DFT results

[DFT-PBE] chalcopyrite AgGaS2 in I-42d, started as Cc: crystal density = 4.540 g/cm³, avg. NN distance r_NN = 2.378 Å, cell parameter a = 5.772 Å, c-axis length = 10.62 Å, closest interatomic contact involving silver = 2.563 Å [experimental value: density = 4.72 g/cm³ (chalcopyrite, X-ray), a = 5.74, c = 10.27 Å (experiment)]